First-principles data

Compound  Symmetry  Case  Functional  Remark  Result  experimental value
Ag2CdVTe4  I-42m  -0.5% uniaxial strain along [001]  N12  -  volume 31 Å^3/atom  -
mercury aluminum selenide HgAl₂Se₂  R3̄m, No. 166  -  mBEEF  -  conduction-band effective mass 0.48 mₑ  -
W-Zn compound WZn  P2₁/m, No. 11  -  r²SCAN-L  -  theoretical energy band gap 0.0 eV  -
HfTiGe2O8  Cm  -  SevenNet-0+D3(BJ) (machine-learned potential)  -  ΔHf -2.5 eV per atom  -
Cs2 N2 S1  R3̄m, No. 166  -  PBEsol  -  Debye temperature from elastic constants 174.3 K  -
niobium tungsten silicide NbWSi  Pnma, No. 62  -  PET-OMat-S (machine-learned potential)  -  lowest optical phonon frequency at Γ (imaginary shown as negative) 78.06 1/cm  -
tungsten molybdenum carbide WMo₅C₆  P6̄m2, No. 187  -  PBEsol  -  elastic constant C33 908.1 GPa; elastic constant C44 282.4 GPa; Voigt-Reuss-Hill Poisson ratio ν_VRH 0.219; longitudinal sound velocity vl (polycrystalline) 8.534 km s⁻¹; transverse acoustic velocity vT in polycrystalline form 5.118 km s⁻¹; Debye temperature from elastic constants 777.8 K  -
Ti-Co compound Ti₅Co  P4/mmm, No. 123  -  r²SCAN+rVV10  -  spin polarisation in the vicinity of the Fermi level 0.86 %; largest local magnetic moment (spin contribution) 1.190 Bohr magnetons  -
Sc-Pd-Ni compound ScPdNi₄  F4̄3m, No. 216  uniaxially strained by -1.5% along [110]  r2SCAN  -  average DOS within approximately ±0.2 eV of the Fermi level 1.057 states/eV per atom; strain energy Es 2.083 meV atom⁻¹; uniaxial tensile stress (negative in compression) -3.611 GPa  -
La-Pt-Ga compound La₂PtGa₃  Imm2, No. 44  -  PET-OMAD-S (machine-learned potential)  -  ΔHf -0.8 eV per atom  -
Ge1 Pb3 S4  Amm2, No. 38  -  PBEsol  doubtful  mh* (harmonic average over directions) 0.197 mₑ  -
B3N2P  I-4m2  -  GAM  without LO-TO splitting  ω_max(Γ) 1043 1/cm  -
Al3 Bi3 Cd2 Te3 Zn1  Cm, No. 8  -  AM05  doubtful: it includes the strain energy of another functional's geometry  ΔHf -0.1 eV per atom  -
rhombohedral BFO  -  -3% equibiaxial strain in (0001)  HSE06  -  length of lattice vector a 5.410 Å; lattice parameter c 14.23 Å; density ρ 8.640 g/cm3; average nearest-neighbor distance ⟨dNN⟩ 1.992 Å; longest O bond length in the first coordination shell 2.456 Å; strain perpendicular to the (0001) plane 1.801 %  unstrained BiFeO3 (rhombohedral R3c): density = 8.33 g/cm³ (powder, X-ray density, XRD Rietveld); unstrained BiFeO3 (R3c): a = 5.58, c = 13.857 Å (powder X-ray diffraction)
Cd1 P4 S1 Tl4  R3m, No. 160  -  r2SCAN  -  ΔHf 0.0 eV per atom  -
Ba-Mn-Pb compound BaMn₂Pb₂  Fmmm, No. 69  -  MACE-MPA-0 (machine-learned potential)  -  highest Gamma-point phonon wavenumber of the calculated cell 157.9 1/cm  -
NaScAg2Cl6  R3  -  r2SCAN  -  lowest optical phonon frequency at Γ (imaginary shown as negative) 36.02 1/cm; mean electronic dielectric constant ε∞ 3.424; direction-averaged n(0) 1.850; ne − no -0.040  -
indium aluminum nitride InAl₃N₄  Amm2, No. 38  -  PET-OMat-S (machine-learned potential)  -  volume 12 Å^3/atom  -
lanthanum aluminum carbide La₃AlC  Pm3̄m, No. 221  -  PBEsol  -  average DOS within approximately ±0.2 eV of the Fermi level 0.796 states/eV per atom  -
Mg-Ni-Ag-In compound MgNiAgIn  F4̄3m, No. 216  -  MACE-MPA-0 (machine-learned potential)  -  incompressibility 88 GPa  -
Pb1 Se1 Te2 Zn2  P3m1, No. 156  -  HISS  -  theoretical energy band gap 0.0 eV  -
rock salt chromium monocarbide  -  (110) in-plane biaxial strain of +1.6%, no out-of-plane cell relaxation  r2SCAN  -  net magnetization 1.0 Bohr magnetons per atom  -
calcium silver antimonide CaAgSb  P6₃mc, No. 186  -  PBEsol on HSE06 bands with spin–orbit coupling  -  direction-averaged μe at 300 K 147.3 cm² V⁻¹ s⁻¹; μe in the basal plane at 300 K 181.9 cm² V⁻¹ s⁻¹; electron mobility μe in the c direction at 300 K 78.19 cm² V⁻¹ s⁻¹; directionally averaged hole mobility at 300 K 875.1 cm² V⁻¹ s⁻¹; basal-plane hole mobility at 300 K 855.5 cm² V⁻¹ s⁻¹; c-axis hole mobility at 300 K 914.5 cm² V⁻¹ s⁻¹  CaAgSb (Pnma): hole mobility = 173 cm²/(V s) (polycrystal, 6e+19 carriers per cm³, 322 K, Hall mobility, van der Pauw Hall effect)
AlTaO₄ (aluminium tantalate)  F4̄3m, No. 216  fixed AlVO₄ cell  PBEsol+U  without LO-TO splitting  ω_max(Γ) 1224 1/cm  -
MoTiSiGe3  C2  -  PBEsol  -  ΔHf -0.4 eV per atom  -
molybdenum silicide MoSi  Pm3̄m, No. 221  -  r2SCAN  -  density ρ 7.410 g/cm3; average nearest-neighbor distance ⟨dNN⟩ 2.623 Å; length of lattice vector a 3.029 Å; avg. NN distance at the Mo site (8 neighbors) 2.623 Å  -
La-In-Ga compound La₂InGa  P4/mmm, No. 123  -  rev-vdW-DF2  -  volume 28 Å^3/atom  -
C15 LaRh₂  Fd3̄m, No. 227  -  HSE06  -  lowest optical phonon frequency at Γ (imaginary shown as negative) 62.10 1/cm  -
Mg2Pt3As  R-3m  -  LDA  -  average DOS within approximately ±0.2 eV of the Fermi level 0.321 states/eV per atom  -
As3 Be2 P1 Si2  C2, No. 5  -  HSE06  -  theoretical energy band gap 1.6 eV  -
sodium platinum iodide Na₂PtI₆  R3̄, No. 148  uniaxially strained by +1.5% along [112̄0]  r²SCAN+D3(BJ)  -  lattice parameter c 18.94 Å; density ρ 5.270 g/cm3; average nearest-neighbor distance ⟨dNN⟩ 2.804 Å; d_min(Na–first shell) 3.162 Å; longest Na bond length in the first coordination shell 3.220 Å; mean ε_trans -0.465 %  -
lithium strontium zinc fluoride LiSrZnF₆  P312, No. 149  +1.5% equibiaxial strain in (0001)  HSE06  -  lowest optical phonon frequency at Γ (imaginary shown as negative) -376.9 1/cm  -